First-principles data

formula & symmetry & case & lab value & functional & remark & maximum zone-center phonon frequency (no LO-TO splitting) [cm⁻¹] \\
\hline
NaAgC$_{2}$ & P4/mmm, no. 123 & - & highest zone-centre phonon 1965 cm⁻¹ (powder, Raman) & PET-MAD-S 1.6 (machine-learned potential) & without LO-TO splitting & 2018 \\
CuAgGeS$_{2}$Te & Cm, no. 8 & -1.5% biaxial strain parallel to (010) & - & DFT-r2SCAN & without LO-TO splitting & 391 \\
Fe$_{5}$Pt & Cmmm, no. 65 & - & - & PET-OMat-S (machine-learned potential) & without LO-TO splitting & 278 \\
CaRu$_{2}$Ge$_{2}$ & I4/mmm, no. 139 & - & - & DFT-HSE06 & without LO-TO splitting & 297 \\
ordered Mg$_{0.5}$Zn$_{0.5}$S & P-4m2, no. 115 & -1% biaxial strain parallel to (001) & - & DFT-PBEsol & without LO-TO splitting & 357 \\
Ba$_{4}$MgAl & P4/mmm, no. 123 & - & - & HISS & without LO-TO splitting & 165 \\
V2CuS4 & Imm2 & at 10 GPa & - & MACE-MPA-0 (machine-learned potential) & without LO-TO splitting & 414 \\
Cu$_{3}$Ge & Pm-3m, no. 221 & - & - & DFT-r2SCAN & without LO-TO splitting & 219 \\
HfPt$_{2}$Au & P4/mmm, no. 123 & - & - & GAM & without LO-TO splitting & 156 \\
Hf$_{2}$TaMoC$_{4}$ & I4/mmm, no. 139 & - & - & PET-OMat-S (machine-learned potential) & without LO-TO splitting & 678 \\
WCoCu & Imm2 & on the lattice of WCoPt & - & DFT-PBEsol & without LO-TO splitting & 210 \\
Pb4GeSn3 & P-43m & - & - & PET-OMat-S (machine-learned potential) & without LO-TO splitting & 157 \\
AlB2-type CaSi2 & P6/mmm & at 10 GPa & CaSi2 (layered Zintl phase, R-3m) at ambient pressure: highest zone-centre phonon 415 cm⁻¹ (powder, Raman spectroscopy) & DFT-HSE06 & without LO-TO splitting & 494 \\
Sc$_{4}$Se$_{3}$STe$_{2}$ & C2, no. 5 & -2% biaxial strain parallel to (010) & - & DFT-PBEsol & without LO-TO splitting & 317 \\
Co4CuAgAl2 & Cmmm & - & - & DFT-PBEsol & without LO-TO splitting & 347 \\
A15 Ti$_{3}$Pt & - & 3 GPa & - & DFT-HSE06 & without LO-TO splitting & 313 \\
Sr$_{2}$BiSb$_{2}$ & Immm, no. 71 & - & - & DFT-r2SCAN & without LO-TO splitting & 139 \\
Zn2SeTe & I-42d & - & - & DFT-PBEsol & without LO-TO splitting & 214 \\
YPt2Cu & I4/mmm & - & - & PET-OMAD-S (machine-learned potential) & without LO-TO splitting & 205 \\
Cd$_{2}$Zn$_{2}$S$_{3}$Te & R3m, no. 160 & -1% biaxial strain parallel to (0001) & - & Stillinger-Weber (force field) & without LO-TO splitting & 441 \\
Hf$_{2}$CN$_{4}$ & P-3m1, no. 164 & - & - & DFT-r2SCAN & without LO-TO splitting & 2145 \\
SrBi$_{2}$ZrO$_{6}$ & R3, no. 146 & 8 GPa & - & r2SCAN+D3(BJ)-ATM & without LO-TO splitting & 655 \\
Cu$_{6}$TaVTe$_{8}$ & P-4m2, no. 115 & - & - & DFT-r2SCAN & without LO-TO splitting & 299 \\
Be$_{2}$Cd$_{3}$Se$_{5}$ & R3m, no. 160 & - & - & DFT-HSE06 & without LO-TO splitting & 555 \\
LiIrTe$_{2}$ & P-3m1, no. 164 & applied [11-20]–[1-100] shear of +6.75% & - & DFT-r2SCAN & without LO-TO splitting & 258 \\
Ba$_{2}$Cu$_{3}$Al & Cm, no. 8 & - & - & PET-MAD-S 1.6 (machine-learned potential) & without LO-TO splitting & 276 \\
Sc$_{2}$S & P4/nmm, no. 129 & - & - & HISS & without LO-TO splitting & 346 \\
SnPt$_{4}$S$_{3}$Se$_{7}$ & P3m1, no. 156 & - & - & GFN1-xTB (tight binding) & without LO-TO splitting & 278 \\
δ-Pd2Al3 & P-3m1 & +2% biaxial strain in the (11-20) plane & - & EAM (force field) & without LO-TO splitting & 314 \\
Au2SnSTe2 & P3m1 & - & - & DFT-PBEsol & without LO-TO splitting & 179 \\
Sc3Al2N5 & R-3m & +3% biaxial strain in the (0001) plane & - & DFT-PBEsol & without LO-TO splitting & 692 \\
In2Al4AsSb5 & P3m1 & - & - & DFT-PBEsol & without LO-TO splitting & 343 \\